Formula  Symmetry  Case  Theory  Remark  Result  experiment
CuCdAlTe3  Cm  substitutional Hg impurity at the Cu site, 1 in 6  HSE06  -  computed largest eigenvalue gap in the neighborhood of the Fermi level 1.331 eV; computed HOMO-LUMO gap 0.000 eV  -
TaPd14Cu  P4/mmm  neutral Cu-on-Pd antisite (site 5 of 5), 32-atom cell, from the pure elements  PET-OMat-S (machine-learned potential)  -  defect formation energy 0.0 eV  -
ScOI  -  S substituting for O (site 2 of 2) in a sheet, 1 in 8  rev-vdW-DF2  doubtful  E_vac − E_CBM 4.1 eV  -
YC  C2/m  -  r²SCAN  -  lattice parameter along the a axis 12.37 Å; unit-cell parameter b 3.524 Å; cell length c 8.899 Å; crystal density 4.596 g/cm^3; mean NN distance 1.903 Å; β angle of the conventional unit cell 131.2 °  -
Sr2SnO4  P42/ncm  substitutional Ir impurity at the Sn site, 1 in 4  HSE06  -  computed largest eigenvalue gap in the neighborhood of the Fermi level 1.622 eV; computed HOMO-LUMO gap 1.622 eV; total magnetic moment per cell 1 μ_B; maximum local spin moment 0.575 μ_B  undoped Sr2SnO4 (Cmce): optical gap = 4.6 eV (roughly, at an unstated temperature, by optical absorption)
La3P2  R-3m  neutral P vacancy, 35-atom cell  PBEsol  -  mean density of states in a window of roughly ±0.4 eV centred on EF 1.049 states/eV per atom  -
PdPt9Al6  Cm  middle pair  HSE06  doubtful: it includes the strain energy of another functional's geometry  E_int of the pair (< 0 for attraction) -0.006 eV  -
PbTe3  P4/nmm  -  r2SCAN+rVV10+SOC  -  mean density of states in a window of roughly ±0.4 eV centred on EF 0.486 states/eV per atom  -
Ru2Ir  P-3m1  (10-10)-oriented surface, 7.0 Å film  r²SCAN  -  computed bandgap 0.0 eV  -
Mn2Fe3Ni2  C2/m  -  r²SCAN  not the ground state  mean density of states in a window of roughly ±0.2 eV centred on EF 0.820 states/eV per atom; spin polarization P close to the Fermi level -29.02 %; maximum local spin moment 3.068 μ_B  -
Cd3ZnO4  Cmmm  neutral O vacancy (next to 5 Cd and 1 Zn), 32-atom cell, from the pure elements  MACE-MPA-0 (machine-learned potential)  -  defect formation energy 3.3 eV  -
LaCoBC  P4/nmm  neutral C interstitial, 32-atom cell  HISS  -  mean density of states in a window of roughly ±0.4 eV centred on EF 0.162 states/eV per atom; spin polarization P close to the Fermi level 9.47 %; total magnetic moment per cell 9.966 μ_B; maximum local spin moment 1.527 μ_B  -
Ca2Pd2Bi  -  (100)-oriented film, about 8 Å thick (on the ordered crystal's own axes), with Ba for the outermost Ca  HSE06  -  E_vac − EF 1.9 eV  -
MgCd2Hg2Te5  R3m  (11-20)-oriented surface, 4.6 Å film  r²SCAN  -  computed lowest direct band-gap energy E_dir 2.124 eV  -
NbS  P3m1  substitutional Zr impurity at the Nb site, 1 in 18  r2SCAN+D3(BJ)  -  substitution energy -1.4 eV  -
MgSc2Hf  R-3m  -  HSE06  -  mean density of states in a window of roughly ±0.2 eV centred on EF 0.886 states/eV per atom; ⟨vF⟩ 2.415 10⁵ m/s  -
In7AlSb8  P1  neutral Sb vacancy (site 4 of 8), 32-atom cell, from the pure elements  LDA  doubtful: it includes the strain energy of another functional's geometry  defect formation energy 3.0 eV  -
Ti2HgBr4  C2/m  (010) surface, 5.2 Å film  PET-OMat-S (machine-learned potential)  -  surface energy γ 0.1 J/m^2  -
Sr2Zn3O5  Immm  neutral Zn vacancy (4-fold site), 50-atom cell, from the pure elements  PBEsol  -  defect formation energy 2.9 eV  -
cubic HfV2O7  Pa-3  substitutional Ge impurity at the O site (next to 2 V), 1 in 28  HSE06  -  computed largest eigenvalue gap in the neighborhood of the Fermi level 2.102 eV; computed HOMO-LUMO gap 1.317 eV; total magnetic moment per cell 2 μ_B  -
Sc6SiSe3S2  C2/m  (010) surface, 16.8 Å film  r²SCAN  -  computed bandgap 0.0 eV  -
Mg5Pb3S4Se2Te2  I4mm  -  PET-OMat-S (machine-learned potential)  doubtful: the cell and its end members may not have kept one structure  excess enthalpy over a mechanical mixture of P4mm Pb4S2SeTe and P4mm Mg4S2SeTe 120.7 meV per atom  -
ErS  Fm-3m  -  SCAN+rVV10  not the ground state  mean density of states in a window of roughly ±0.2 eV centred on EF 3.361 states/eV per atom; ⟨vF⟩ 0.761 10⁵ m/s; spin polarization P close to the Fermi level -92.79 %; maximum local spin moment 2.575 μ_B  -
Sc2Ti2Sn2O  I4/mmm  neutral O vacancy, 35-atom cell  BEEF-vdW  -  mean density of states in a window of roughly ±0.4 eV centred on EF 0.938 states/eV per atom  -
BaMnPtO6  P312  (11-20)-oriented surface, 7.7 Å film  LDA+U  doubtful: it includes the strain energy of another functional's geometry  surface energy γ 1.3 J/m^2  -
Ni2B  I4/mcm  -  v2-sregTM  -  mean density of states in a window of roughly ±0.4 eV centred on EF 0.649 states/eV per atom  -
V6IrNi  Pm-3  -  r²SCAN  -  lattice parameter along the a axis 4.701 Å  -
rock-salt YTe  Fm-3m  -  HSE06  -  atomic volume 29 Å³ per atom  volume = 28.57 Å³/atom (diffraction)
Nb13Pd3  Amm2  -  PBEsol  -  mean density of states in a window of roughly ±0.4 eV centred on EF 0.889 states/eV per atom  -
La2Cu3GaGe4  P-4m2  substitutional Pb impurity at the Ge site (site 1 of 3), 1 in 16  HSE06  -  substitution energy 0.9 eV  -
Hf3IrAu2Al3  P-62m  -  r²SCAN  -  lattice parameter along the a axis 6.708 Å; cell length c 4.100 Å; crystal density 12.50 g/cm^3; mean NN distance 2.652 Å; smallest interatomic separation 2.604 Å  -
Li2PtAl  F-43m  (110)-oriented surface, 10.6 Å film  r²SCAN  -  surface energy γ 1.1 J/m^2  -